DFT results

In the lab, ZnO (P63mc) at ambient pressure shows a volume of 11.80 Å³/atom (diffraction). RPBE gives zinc oxide [F-43m] (10 GPa) a volume of 12 Å³ per atom.
GW (G0W0 from LDA) gives T2-MgAl2C2 [P-3m1] (4 GPa) a computed smallest direct gap of 3.888 eV.